First-principles data

Crystal	Symmetry	System	Method	Bulk modulus [GPa]	observed
MgSiO3	R-3c	-	PET-MAD-S 1.6 (machine-learned potential)	112	MgSiO3 (akimotoite): bulk modulus 212 GPa (adiabatic)
In2GaPSb2	I-4m2	-	GGA-PBEsol	52	-
PbBr2	Fm-3m	-	GGA-PBEsol	37	-
anatase TiO2	I41/amd	at 5 GPa	GGA-PBEsol	205	TiO2 (anatase, I41/amd): bulk modulus 179 GPa (K' refined as 4.5, high-pressure X-ray diffraction)
TiMo2	I4/mmm	-	GGA-PBEsol	210	-
α-cristobalite SiO2	-	-	PET-OMAD-S (machine-learned potential)	12	bulk modulus 16.4 GPa (α-cristobalite, 298 K, adiabatic, Voigt-Reuss-Hill average)
PtAgCu2	I-4m2	-	GGA-PBEsol	179	-
AlB2-type HfB2	P6/mmm	-	GGA-PBEsol	266	bulk modulus 282 GPa (powder, radial X-ray diffraction under pressure)
CuRu3Al2	P-3m1	-	GGA-PBEsol	227	-
LiAg7	Fm-3m	-	GFN1-xTB (tight binding)	94	-
α-Zr	P63/mmc	pressurized to 4.5 GPa	GGA-PBEsol	113	Zr (P63/mmc) at ambient pressure: bulk modulus 89.8 GPa
Be4Te3Se	P-43m	-	GGA-PBEsol	64	-
ordered K0.25Na0.75F	Pm-3m	-	GGA-PBEsol	43	-
rock-salt YS	-	-	GGA-PBEsol	104	bulk modulus 93 GPa (powder, high-pressure energy-dispersive XRD)
AuAg2In	P-3m1	-	GGA-PBEsol	104	-
rhombohedral GeTe	-	pressurized to 1 GPa	GGA-PBEsol	50	GeTe (rhombohedral, R3m) at ambient pressure: bulk modulus 38.7 GPa (ceramic, 300 K, derived from ultrasonic sound velocities)
rorisite (CaFCl)	-	-	GGA-PBEsol	59	-
antifluorite Na2Te	-	pressurized to 6 GPa	GGA-PBEsol	44	-
cubic antiperovskite La3AlN	-	lattice fixed to that of La3InN	GGA-PBEsol	66	-
sphalerite ZnSe	-	pressurized to 2 GPa	PET-OMAD-S (machine-learned potential)	71	ZnSe (F-43m) at ambient pressure: bulk modulus 59.5 GPa
ScInN2	P4/mmm	-	GGA-PBEsol	194	-
rock-salt ScS	-	-	GGA-PBEsol	111	-
ordered Hf0.25Zr0.75N	P4/mmm	-	GGA-PBEsol	273	-
Li6BiSb	Pmmn	2/2 superlattice	GGA-PBEsol	32	-